Simulation summary

When Na5H4Cl [Immm] is calculated with PBEsol, the volume is 16.0 Å3/atom.
We ran PBEsol on MgLa2Y [P4mm] (biaxially strained by +1.6% in the (001) plane) and found that its volume is 31.0 Å3/atom.
When Ti3Cu2NiGaAl2 [Amm2] is calculated with r2SCAN+rVV10, the volume is 14.1 Å3/atom.
When MgZnO2 [I41/amd] (at p = 7.5 GPa) is calculated with LDA, the volume is 8.9 Å3/atom.
Measurements on NbN (P-6m2) at ambient pressure find a volume of 10.44 Å³/atom (diffraction). We ran PET-OMAD-S (machine-learned potential) on WC-type NbN [P-6m2] (at p = 5 GPa) and found that its volume is 10.5 Å3/atom.
We ran PBEsol+U on CuBOSe [Cc] (at 6 GPa) and found that its volume is 12.0 Å3/atom.
Experiment gives unstrained AuIn2 (Fm-3m) a volume of 22.91 Å³/atom (diffraction). When AuIn2 [Fm-3m] (+0.8% uniaxial strain along [111]) is calculated with PBEsol, the volume is 23.4 Å3/atom.
Measurements on unstrained TiPdGe (P-62m) find a volume of 15.52 Å³/atom (293 K, diffraction). We ran revPBE0 on half-Heusler TiPdGe (biaxially strained by +0.75% in the (110) plane) and found that its volume is 17.5 Å3/atom.
We ran r2SCAN+D3(BJ)-ATM on In4AsPSb2 [I-4] (+1% uniaxial strain parallel to [001]) and found that its volume is 30.6 Å3/atom.
We ran PBEsol on orthorhombic ZnSnN2 [Pna21] and found that its volume is 13.4 Å3/atom.
We ran r2SCAN on MgZr2Cu [P4mm] and found that its volume is 19.9 Å3/atom.
We ran MS-PBEl on Cs3As2Cl9 [P-3m1] and found that its volume is 34.5 Å3/atom.
We ran vdW-DF on Ca4AsTe2Cl [I4/mmm] and found that its volume is 31.6 Å3/atom.
When Cs2PbGeBr6 [R-3] (at 3 GPa) is calculated with optB88-vdW, the volume is 34.2 Å3/atom.
Experimentally, unstrained V3Ge (Pm-3n) has a volume of 13.48 Å³/atom (diffraction). When A15 V3Ge [Pm-3n] (+1.2% uniaxial strain along [110]) is calculated with r2SCAN, the volume is 13.3 Å3/atom.
We ran rVV10 on WMoSe3Te [P3m1] and found that its volume is 22.6 Å3/atom.
We ran AM05+SOC on NbCd2 [P6/mmm] and found that its volume is 19.0 Å3/atom.
When Cd3InAlS6 [R3m] is calculated with rVV10, the volume is 24.2 Å3/atom.
When AsSCl [P3m1] is calculated with rev-vdW-DF2, the volume is 22.4 Å3/atom.
When AuCuGa2O4 [P-6m2] (at p = 4 GPa) is calculated with PET-OMAD-S (machine-learned potential), the volume is 11.2 Å3/atom.
We ran optPBE-vdW on W2SnSe5Te [Cm] and found that its volume is 25.2 Å3/atom.
Measurements on MgTe (P63mc) find a volume of 33.00 Å³/atom (diffraction). We ran LDA on NiAs-type MgTe and found that its volume is 25.6 Å3/atom.
Experimentally, unstrained HgF2 (Fm-3m) has a volume of 14.17 Å³/atom (diffraction). When HgF2 [Pnma] (+1% uniaxial strain parallel to [100]) is calculated with PET-OMAD-S+D3(BJ) (machine-learned potential), the volume is 12.7 Å3/atom.
We ran SevenNet-0 (machine-learned potential) on La3As2S [Immm] and found that its volume is 28.1 Å3/atom.
We ran r2SCAN on InGaAl2Sb4 [P-42m] and found that its volume is 30.7 Å3/atom.
When ZrNb2WP4 [Pmm2] is calculated with optB86b-vdW, the volume is 16.1 Å3/atom.
We ran MACE-MPA-0+D3(BJ) (machine-learned potential) on Zn2SSe [R3m] and found that its volume is 21.1 Å3/atom.
In experiments on LaAuGe (P63mc), the volume is 23.45 Å³/atom (diffraction). We ran PET-OMat-S (machine-learned potential) on LaAuGe [P-6m2] and found that its volume is 24.3 Å3/atom.
When MgAgI3 [R-3] is calculated with PBEsol, the volume is 33.3 Å3/atom.
When ZrSSe [P-3m1] is calculated with HSE06+D3(BJ), the volume is 22.5 Å3/atom.
When Rb4Na2AsP [P-6m2] is calculated with r2SCAN, the volume is 34.9 Å3/atom.
When LiTlO2 [P3m1] is calculated with r2SCAN, the volume is 12.9 Å3/atom.